Calculated properties

crystal & symmetry & case & method & volume [Å³/atom] & experimental value \\
\hline
tetragonal MgAl$_{2}$GeN$_{4}$ & I$\bar{4}$2m & - & LAK & 11.1 & - \\
tetragonal Zr$_{7}$Mo & P4/mmm & - & DFT (PBEsol) & 20.9 & - \\
rhombohedral Pb$_{3}$ZnSe$_{2}$Te$_{2}$ & R$\bar{3}$m & - & hybrid DFT (HSE06) & 28.9 & - \\
orthorhombic Ti$_{3}$Sb & Cmcm & - & DFT (PBEsol) & 17.1 & Ti3Sb (Pm-3n): volume = 17.76 Å³/atom (diffraction) \\
tetragonal RbMgH$_{2}$F & P4/mmm & +2.25% uniaxial strain along [110] & hybrid DFT (HSE06) & 14.0 & - \\
tetragonal Sc$_{2}$NiAg & P4/mmm & - & hybrid DFT (HSE06) & 17.9 & - \\
trigonal Co$_{2}$Pt & P$\bar{3}$m1 & - & EAM (force field) & 12.4 & - \\
trigonal Ti$_{6}$O & P$\bar{3}$1m & +2.4% uniaxial strain along [0001] & hybrid DFT (HSE06) & 15.3 & unstrained Ti6O (P-31m): volume = 15.43 Å³/atom (diffraction) \\
cubic Ag$_{3}$SbO$_{4}$ & P$\bar{4}$3n & - & hybrid DFT (HSE06) & 15.9 & - \\
Al3PAs2 & P3m1 & +1% uniaxial strain along [1-100] & PET-OMAD-S (machine-learned potential) & 22.1 & - \\
orthorhombic Ta$_{2}$MoB$_{4}$ & Immm & - & HISS & 9.9 & - \\
ZrScSb & P4/nmm & - & hybrid DFT (HSE06) & 22.2 & - \\
Sc3PtGa5 & P-62m & - & PET-OMat-S (machine-learned potential) & 17.9 & - \\
monoclinic ordered Al$_{0.75}$Ga$_{0.25}$P$_{0.5}$Sb$_{0.5}$ & Pm & - & TM & 24.1 & - \\
zinc-blende CdSe & F-43m & -1.5% biaxial strain in the (111) plane & DFT (LDA) & 26.5 & unstrained CdSe (P63mc): volume = 28.05 Å³/atom (diffraction) \\
cubic TiZn$_{6}$Rh & Fm$\bar{3}$m & - & PET-OMat-S (machine-learned potential) & 14.6 & - \\